- Ag₄In₃Sn (Pmm2): DFT-LDA average DOS within approximately ±0.4 eV of the Fermi level 0.343 states/eV per atom
- Fe₂GeS₂Se (Pc), (010) facet, 16.9 Å film: MACE-MPA-0 (machine-learned potential) surface formation energy 0.93 J/m2
- TiSiO4 (Cmmm), (100) surface, 15.7 Å film: GGA-PBEsol ionization energy 7.50 eV
- TiVO₃ (R3̄), neutral missing vanadium atom, 40-atom cell: GGA-PBE (remark: not the ground state) mean radial shift ⟨Δr⟩ of the defect's first neighbours (negative if inward) 0.140 Å, maximum host-atom displacement 0.158 Å
- ruthenium (Fm3̄m), (111) facet, 4.4 Å film: DFT-LDA work function 5.38 eV [expt.: Ru (hcp, P63/mmc): work function 4.71 eV (298 K)]
- InGaAl2N4 (Cm), (010) surface, 6.4 Å film: PBE+D3(BJ) electron affinity (EA) 3.97 eV
- L12 TiPd₃ (Pm3̄m): GGA-PBE (remark: doubtful: it includes the strain energy of another functional's geometry) E_f -0.63 eV per atom [expt.: TiPd3 (P63/mmc): formation enthalpy -260 kJ/mol]
- YCuAsP (P4/nmm), (100) surface, 7.6 Å film: GGA-PBEsol average DOS within approximately ±0.2 eV of the Fermi level 0.389 states/eV per atom
- Zn₅S₄Te (I4̄m2): PET-OMat-S (machine-learned potential) bulk elastic modulus 62 GPa
- CdHg₄Se₅ (I4̄m2), (100) facet, 6.6 Å film: PET-MAD-S 1.6 (machine-learned potential) surface formation energy 0.28 J/m2
- Cd₃S₂Te (I4̄m2): GGA-PBE highest Γ-point phonon frequency of the simulation cell 258.2 cm^-1
- RuIrNiCu (Pmm2): PET-OMat-S (machine-learned potential) min. optical phonon freq. at Γ (imag. as negative) 116.2 cm^-1
- KNi₂Se₂ (I4/mmm), (100) facet, 5.8 Å film: GGA-PBEsol ⟨dNN⟩ 2.473 Å, film thickness (nucleus to nucleus) 4.367 Å, closest atom–atom distance 2.215 Å
- auricupride (Cu₃Au), neutral missing Au atom, 32-atom cell: r²SCAN average DOS within approximately ±0.4 eV of the Fermi level 0.289 states/eV per atom
- Janus SnSSe (P3m1), nanosheet, 5 layers: r2SCAN+D3(BJ) conduction-band effective mass 0.35 m0
- NiTeSe (P3m1), (11-20) surface, 9.3 Å film: MACE-MPA-0 (machine-learned potential) surface formation energy 0.58 J/m2